Computed values

At the PBEsol level, ZrNiGe2 (Pmn21) (-2% biaxial strain in the (010) plane) shows a longest distance from Zr to its first shell of neighbours of 3.206 Å and a strain normal to the (010) plane of 2.306 %.
According to PET-OMAD-S (machine-learned potential), TaNbCN (Cm) (at 6 GPa) has a volume of 10.7 Å³/atom.
At the PBEsol+D3(BJ) level, CsLiAu2Cl6 (I-4m2) (at 1.5 GPa) shows a volume of 25.0 Å³/atom.
According to r²SCAN, Ba2BiTaO6 (P4/mmm) has a density of states within about 0.2 eV of the Fermi level of 0.085 states/eV per atom.
According to SevenNet-l3i5 (machine-learned potential), PtNiGe (I-4m2) (-2.25% biaxial strain in the (001) plane) has an energy relative to the unstrained cell of 2.795 meV/atom and a mean in-plane stress, positive in tension of -1.564 GPa.
At the PBE level, Sr2HfSnO6 (Fm-3m) shows a mean electron effective mass of 0.34 m_e.
According to r²SCAN, ordered HgSe0.5Te0.5 (R-3m) (remark: doubtful: it includes the strain energy of another functional's geometry) has a formation energy of -0.05 eV/atom.
At the GFN1-xTB (tight binding) level, InAl2P3 (Pmm2) (-1.2% biaxial strain in the (010) plane) shows a volume of 22.7 Å³/atom.
According to PBEsol, Ga3SbS4 (I4/mmm) (-4.5% biaxial strain in the (001) plane, other dimensions held) (remark: doubtful) has a density of states within about 0.2 eV of the Fermi level of 0.424 states/eV per atom.
According to LDA, Mg3ZnO4 (Pm-3m) (+1% biaxial strain in the (001) plane) (remark: doubtful; without LO-TO splitting) has a highest zone-center phonon frequency of 536 cm-1.
At the MEAM (force field) level, tetrataenite (NiFe) (started as P4/mmm) shows an energy relative to the CuPt type structure of -54.57 meV/atom.
According to PBEsol, Mn3Al (I4/mmm) has a density of states within about 0.2 eV of the Fermi level of 0.967 states/eV per atom, a mean Fermi velocity of 2.564 10⁵ m/s, a spin polarisation near the Fermi level of -47.48 % and a largest spin moment on one atom of 2.388 μB.
According to LDA (VWN), cubic perovskite yttrium monoaluminate has a mean electron effective mass of 0.45 m_e.
At the PBEsol level, zinc-blende ZnSe (F-43m) shows a volume of 22.3 Å³/atom. Experiment gives it a volume of 22.76 Å³/atom (diffraction).
According to r²SCAN, HfSnTe2Se2 (C2) (+0.75% uniaxial strain along [100]) (remark: doubtful) has a hole mass (harmonic mean over directions) of 0.703 m_e.
According to PBEsol, HfZr2TiO8 (I-42m) (+3% uniaxial strain along [100]) has a hole mass (harmonic mean over directions) of 1.618 m_e, an energy relative to the unstrained cell of 9.767 meV/atom and a uniaxial stress, positive in tension of 9.856 GPa.
At the PBEsol level, Sr6GaN5 (P6_3/mcm) shows a volume of 20.5 Å³/atom. Experimentally, it has a volume of 20.85 Å³/atom (173 K, diffraction).
According to PBE, GeSi5 (P3m1) (+1% uniaxial strain along [0001]) has a volume of 21.0 Å³/atom.
According to MACE-MPA-0 (machine-learned potential), Y2Ga3N5 (R-3m) (remark: without LO-TO splitting) has a highest zone-center phonon frequency of 549 cm-1.
At the r²SCAN level, monoclinic Ga2S3 (Cc) shows a lowest optical phonon at the zone centre (negative if imaginary) of 73.90 cm⁻¹.
At the HSE06@PBE level, ordered In0.4Al0.6P (Imm2) (-1% biaxial strain in the (100) plane) shows a calculated smallest direct gap of 1.942 eV.
At the PBE+U level, Cu4VMn3O8 (C2/m) shows a net magnetic moment of 0.88 μB/atom.
At the SevenNet-0 (machine-learned potential) level, TiWC (P3m1) (remark: without LO-TO splitting) shows a highest zone-center phonon frequency of 630 cm-1.
At the rev-vdW-DF2 level, K2TaNbO6 (R3m) (remark: doubtful) shows a hole mass (harmonic mean over directions) of 1.537 m_e.
At the PBE level, TiVO4 (I-4m2) shows a density of 3.984 g/cm³, a mean distance to the nearest neighbour of 1.927 Å, a lattice constant a of 3.767 Å, a lattice constant c of 9.565 Å and a mean distance from the V site to its 6 nearest neighbours of 1.930 Å.
At the MACE-MPA-0 (machine-learned potential) level, Ta2CrN3 (P-62m) shows a volume of 10.7 Å³/atom.
At the MACE-MPA-0 (machine-learned potential) level, GaScO3 (R-3c) shows a formation energy of -2.74 eV/atom.
At the PBEsol level, ordered Ga0.5Al0.5P (P3m1) (at 0.5 GPa) (remark: without LO-TO splitting) shows a highest zone-center phonon frequency of 441 cm-1.
At the r²SCAN level, In2ScGaO6 (P-6m2) (on the lattice of In2ScAlO6) shows a shear modulus (Hill average) of 73.28 GPa, a Young's modulus (Hill average) of 196.3 GPa, an elastic constant C11 of 303.6 GPa, an elastic constant C12 of 190.0 GPa and an elastic constant C13 of 136.1 GPa.
According to PBEsol, Co2PtNi2 (R3m) (+1.2% biaxial strain in the (11-20) plane) has a lattice constant a of 2.587 Å, a lattice constant c of 30.92 Å, a density of 12.08 g/cm³, a mean distance to the nearest neighbour of 2.467 Å, a shortest distance from Ni to its first shell of neighbours of 2.464 Å and a longest distance from Ni to its first shell of neighbours of 2.677 Å.
At the PBEsol level, ScBiO2Te (I4mm) (-3% biaxial strain in the (110) plane) shows a strain normal to the (110) plane of 1.763 %.
At the PET-OMat-S+D3(BJ) (machine-learned potential) level, Cd4SiS6 (Cc) shows a volume of 22.9 Å³/atom. Experiment gives it a volume of 22.78 Å³/atom (diffraction).